Simulation summary

| formula | symmetry | case | theory | remark | electron affinity [eV] | observed |
|---|---|---|---|---|---|---|
| WMoSe$_4$ | Pmmn, #59 | two-dimensional (2D) nanosheet, 4 monolayers | PBE+D3(BJ) | - | 3.97 | - |
| 2H-MoTe2 | P63/mmc | sheet, 3 layers | DFT-LDA | - | 4.19 | MoTe2 (P63/mmc): electron affinity 4.14 eV (film, 5.6 nm, UPS valence edge combined with the Tauc gap) |
| Pt4TeS3Se4 | - | sheet | HSE06 hybrid DFT | doubtful | 4.28 | - |
| antimony triselenide | Pnma, #62 | two-dimensional (2D) nanosheet, 1L nanosheet | HSE03 | - | 4.28 | Sb2Se3 (Pnma): electron affinity 4.15 eV |
| InSbSe$_3$ | R3m, #160 | two-dimensional (2D) nanosheet, 1L nanosheet | HSE06@PBE | doubtful | 4.82 | - |
| Bi$_2$InSbTe$_6$ | - | neutral V$_{\mathrm{Te}}$ (next to 2 Bi and 1 In) in a sheet, calculated in a cell of 20 atoms | r2SCAN meta-GGA | doubtful | 4.65 | - |
| LiBaGaP$_2$(100) surface | I$\bar{4}$m2, #119 | 7.9 Å thick | PBE+D3 | - | 3.83 | - |
| SnGeO$_4$(001) surface | P$\bar{4}$2$_1$m, #113 | 18.3 Å thick | HSE06 hybrid DFT | - | 5.31 | - |
| bismuth oxyselenide(101) surface | I4/mmm, #139 | 7.5 Å thick | GGA-PBE | - | 3.04 | - |
| WSSe | P3m1, #156 | two-dimensional (2D) nanosheet, 1L nanosheet | r2SCAN meta-GGA | doubtful | 4.00 | - |
| Ge5SSe2Te2 | Cm | (010) surface, 6.0 Å film | GGA-PBEsol | doubtful: the cell's symmetry or starting geometry may have kept it from a lower structure | 4.30 | - |
| calcium hydride chloride(11$\bar{2}$0) surface | P6$_3$/mmc, #194 | 3.8 Å thick | PBE+D3(BJ) | - | 2.51 | - |